crystal  symmetry  method  volume by the RPA [Å³ per atom]  measured
SnCoNaO4  P-6  the RPA on the volume (on PBEsol's orbitals)  10.59  -
Li4GeO4  P-1  the RPA on the volume (on PBEsol's orbitals)  9.82  Li4GeO4 (Cmcm): volume 9.60 Å³/atom (diffraction)
AgGa2S3I  Cm  the RPA on the volume (on PBEsol's orbitals)  24.23  -
Li3K3P2  R-3m  the RPA on the volume (on PBEsol's orbitals)  26.22  -